Calculated properties

Ca2HgO3 in Amm2 by r2SCAN => theoretical band gap 2.49 eV
Ba<sub>4</sub>Zr<sub>3</sub>TiO<sub>12</sub> in Im-3m, cubic by HSE06 => theoretical band gap 4.17 eV
NaAcS<sub>2</sub> in P6<sub>3</sub>/mmc, hexagonal by HSEsol => theoretical band gap 3.30 eV
UReB<sub>4</sub> in Cmmm, orthorhombic, spin-restricted by r2SCAN => theoretical band gap 0.00 eV
LaNiGe3 in I4mm by r2SCAN => theoretical band gap 0.00 eV
alpha-cadmium(II) sulfate by an optimally tuned hybrid with spin-orbit coupling => theoretical band gap 6.94 eV
Mn4CrS5 in I-4 by HSE06 => theoretical band gap 2.04 eV
La<sub>3</sub>W<sub>2</sub>N<sub>7</sub> in Fmm2, orthorhombic by r2SCANh => theoretical band gap 1.51 eV
AcPaO<sub>4</sub> in R-3m, rhombohedral by HSE06 => theoretical band gap 4.85 eV
CaHgO<sub>2</sub> in R-3m, rhombohedral by HSEsol => theoretical band gap 3.74 eV
α-calcium fluoride by r2SCAN0 => theoretical band gap 10.67 eV; vs experiment: band gap 12.0 eV (298 K)
TlCuF<sub>3</sub> in I4/mcm, tetragonal by HSE06 => theoretical band gap 3.66 eV
Cs6HgBi2 in Fm-3m by PBE => theoretical band gap 0.00 eV
CsSnI<sub>3</sub> (cesium tin triiodide) in Pnma, orthorhombic by HSE06 => theoretical band gap 1.07 eV
Re<sub>2</sub>FeCoSi<sub>2</sub> in Ama2, orthorhombic by r2SCAN => theoretical band gap 0.00 eV
LiFeS<sub>2</sub> in Cm, monoclinic by HSE06 => theoretical band gap 2.18 eV
Cs3Bi2Cl9 in P-3m1 by DD-RSH-CAM with spin-orbit coupling => theoretical band gap 3.94 eV; vs experiment: Cs3Bi2Cl9 (Pnma): optical gap 3.28 eV (the energy of the exciton peak, at room temperature, by spectroscopic ellipsometry, on a single crystal)
rucklidgeite (PbBi<sub>2</sub>Te<sub>4</sub>) by rev-vdW-DF2 => theoretical band gap 0.40 eV; vs experiment: band gap 0.23 eV (an indirect gap, at 17 K, by angle-resolved photoemission, on a single crystal)
Ca3WO6 in P21/c by HSE06 => theoretical band gap 4.76 eV; vs experiment: band gap 3.6 eV (powder, diffuse reflectance)
Ac<sub>2</sub>CuO<sub>4</sub> in I4/mmm, tetragonal by HSE06 => theoretical band gap 3.15 eV
Cu2HgHfTe4 in P-42m by HSE06 => theoretical band gap 1.40 eV
Ca2Pd4GaGe in Pmn21 by PBEsol => theoretical band gap 0.00 eV
Y2Te3 in C2/m by HSE06 => theoretical band gap 0.27 eV
ordered ZnTe<sub>0.8</sub>S<sub>0.2</sub> in R3m, rhombohedral by HSE06 => theoretical band gap 1.46 eV
Ti6Sb2H in P-4m2 by PBEsol => theoretical band gap 0.00 eV
SrCuScSe<sub>3</sub> in Cmcm, orthorhombic by HSE06 => theoretical band gap 1.55 eV
Be<sub>2</sub>ScAlTe<sub>5</sub> in P3m1, trigonal by r2SCAN+rVV10 => theoretical band gap 0.49 eV
FrAsS2 in Cc by HSE06 => theoretical band gap 3.40 eV
KZnAs in I4<sub>1</sub>md, tetragonal by r2SCAN+rVV10 => theoretical band gap 0.00 eV
LaInBr<sub>4</sub> in I4<sub>1</sub>/amd, tetragonal, start: r²SCAN by GW (G₀W₀@r2SCAN) => theoretical band gap 4.14 eV
Li<sub>5</sub>AlS<sub>4</sub> in Pm, monoclinic by HSE06 => theoretical band gap 3.82 eV
Cs<sub>2</sub>SrBr<sub>2</sub>Cl<sub>2</sub> in I4/mmm, tetragonal by DD-r2SCANH with spin-orbit coupling => theoretical band gap 7.58 eV